First-principles data

| formula | space group | system | experiment | method | remark | result |
|---|---|---|---|---|---|---|
| ScIn3O6 | No. 7 | - | - | PBE | doubtful | directionally averaged hole effective mass (harmonic mean) 1.785 m_e |
| double perovskite strontium magnesium tungstate (100) surface | No. 87 | 5.5 Å film | bulk Sr2MgWO6 (I4/m): band gap = 3.6 eV (powder, diffuse reflectance) | r2SCAN | - | calculated energy gap 3.06 eV |
| CuSnO2 | No. 99 | two-dimensional (2D) nanosheet, 1 layer | - | rev-vdW-DF2 | doubtful | mean density of states in a window of roughly ±0.2 eV centred on EF 0.258 states/eV per atom |
| α-Ti | P63/mmc | neutral C interstitial, 36-atom cell, from the pure elements | - | PBE | - | E_f -1.71 eV |